Simulation summary

At the HSE03 level, tetragonal YC2 (I4/mmm) shows a cell volume per atom of 14 A^3/atom. In experiments on it, the volume is 13.95 Å³/atom (diffraction).

At the rVV10 level, trigonal TiPt2Se4Te2 (P-3m1, no. 164) (remark: without LO-TO splitting) shows a highest phonon wavenumber at q = 0 (without LO–TO splitting) of 248 cm⁻¹.